Simulation summary

When orthorhombic AgNi$_2$CoF$_8$ in Cmmm is calculated with r2SCAN+U, the gap slope with pressure is 7.0 meV/GPa, the calculated gap slope with log volume is -0.79 eV, the calculated least direct gap slope with log volume is -0.79 eV, the log moment slope with log volume is 0.07 and the hydrostatic bulk modulus is 114 GPa.
When trigonal Pd$_3$P$_2$S$_8$ in P$\bar{3}$m1 is calculated with r2SCAN+rVV10, the gap slope with pressure is -53.4 meV/GPa, the calculated gap slope with log volume is 1.01 eV, the calculated least direct gap slope with log volume is 0.33 eV and the hydrostatic bulk modulus is 18.9 GPa. When Pd3P2S8 (P-3m1) is measured, the bulk modulus is 17 GPa (powder, synchrotron XRD in a diamond anvil cell).